Simulation summary

Experimentally, GaS (P63/mmc) has a refractive index of 2.715 (at 633 nm). Within r2SCAN+rVV10 with independent particles and r2SCAN+rVV10's gap, at long wavelengths, beta-gallium monosulfide (after r2SCAN+rVV10 structural relaxation) is found to have a refractive index of 2.57 and an optical anisotropy Δn of 0.0457.
When RbTiO(AsO4) (Pna21) is measured, the volume is 14.89 Å³/atom (295 K, diffraction). RTA (RTA) was studied in DFT-PBEsol, where its volume equals 14.9 A^3/atom.
Within HSE06+D3, the gallium tin sulfide Ga4SnS7 (No. 7) is found to have a heat of formation of -0.77 eV per atom.
beta-selenium(IV) chloride was studied in r2SCAN-L, where its calculated VBM–CBM gap equals 2.95 eV.
MoB-type tungsten monoboride was studied in SCAN, where its single-crystal elastic constant C33 equals 610 GPa, its single-crystal elastic constant C44 equals 221 GPa and its single-crystal elastic constant C66 equals 248 GPa.
Measurements on ZnGeP2 (I-42d) find a = 5.465, c = 10.771 Å (chalcopyrite). Within BEEF-vdW, chalcopyrite zinc germanium diphosphide (No. 122) is found to have an a-axis length of 5.524 Å and a unit cell dimension c of 10.874 Å.
In the lab, Pd3Hf (P63/mmc) shows a formation enthalpy of -354 kJ/mol. Within BLYP, Ni3Ti-type Pd3Hf is found to have a heat of formation of -0.84 eV per atom.
Within r2SCAN+rVV10, tetragonal triuranium silicide is found to have a magnetic moment of 0.38 μ_B/atom.
Experiment gives Y2S3 (P21/m) a volume of 23.57 Å³/atom (293 K, diffraction). δ-yttrium sesquisulfide (No. 11) was studied in revPBE, where its volume equals 24.6 A^3/atom.
the barium yttrium indium selenide Ba2YInSe5 (No. 36) was studied in r2SCAN+D3, where its heat of formation equals -1.95 eV per atom.
In the lab, CuInSe2 (I-42d) shows a volume of 24.30 Å³/atom (293 K, diffraction). Within DFT-HSE06, chalcopyrite copper indium selenide (No. 122) is found to have a volume of 24.9 A^3/atom.
As measured, V3Ge (Pm-3n) has a formation enthalpy of -141.2 kJ/mol, or -0.3659 eV/atom (cubic, 298 K). Within HSEsol, A15 V3Ge (Pm-3n) is found to have a heat of formation of -0.47 eV per atom.
When Cd2SiO4 (Fddd) is measured, a = 6.011 Å (single crystal, single-crystal X-ray diffraction, on the paper's own axes). Cd2SiO4 (Fddd) was studied in vdW-DF-cx, where its a-axis length equals 6.011 Å, its cell length b equals 9.800 Å and its unit cell dimension c equals 11.882 Å.
Measurements on HfAl3 (I4/mmm) find a = 3.99, c = 17.15 Å (X-ray diffraction). Within DFT-r2SCAN, D023 HfAl3 (I4/mmm) is found to have an a-axis length of 3.973 Å and a unit cell dimension c of 17.054 Å.
Measurements on MnF2 (P42/mnm) find a bulk modulus of 88.3 GPa (ultrasonics). rutile manganous fluoride was studied in OFR2, where its compression modulus equals 97 GPa.
Measurements on AgSbO3 (Fd-3m) find a = 10.32 Å (pyrochlore type, X-ray powder diffraction). Within r2SCAN+D4, AgSbO3 (silver metaantimonate) (No. 227) is found to have an a-axis length of 10.256 Å.